{"compound": "LaN2OTa", "space_group": "#69", "system": "+0.75% biaxial strain in the (001) plane", "measured": "unstrained LaN2OTa (alloy, Imma): band gap = 2.0 eV (optical measurement)", "method": "PBE0", "calculated smallest direct gap [eV]": 2.275}
{"compound": "AuIn2Sc3", "space_group": "#123", "method": "r2SCAN", "density of states within about 0.2 eV of the Fermi level [states/eV per atom]": 0.825}
{"compound": "Cl6Cu2Mo", "space_group": "#148", "system": "+1.5% biaxial strain in the (0001) plane, other dimensions held", "method": "rev-vdW-DF2", "net moment [μB per atom]": 0.22}
{"compound": "MgSc4Al5", "space_group": "P4/mmm", "system": "-1.5% biaxial strain in the (001) plane", "method": "r2SCAN+D3(BJ)", "volume [Å³ per atom]": 18.7}